Calculated properties

formula & space group & case & experiment & functional & result \\
\hline
ScAlN2 & P4/mmm & +1.5% shear strain between [100] and [001] & - & HSE06 & computed direct gap E$_g$,dir 1.800 eV \\
h-BN & P63/mmc & +1.5% biaxial strain in the (0001) plane & unstrained BN (P63/mmc): volume 9.04 Å³/atom (diffraction) & rev-vdW-DF2 & volume 9.2 Å³/atom \\
Sc2GaAlO6 & R3 & +1.5% shear strain between [0001] and [1-100] & - & MACE-MPA-0 (machine-learned potential) & elastic strain energy 0.640 meV per atom; shear stress 1.280 GPa \\
Li$_2$TaNbO$_6$ & R$\bar{3}$, No. 148 & under biaxial strain of +2.4% in the (0001) plane, other dimensions fixed & - & PBEsol & average nearest-neighbor distance ⟨d$_{NN}$⟩ 2.012 angstrom; minimum first-shell distance around Nb 1.994 angstrom; distance from niobium to the furthest atom in its first coordination sphere 1.994 angstrom \\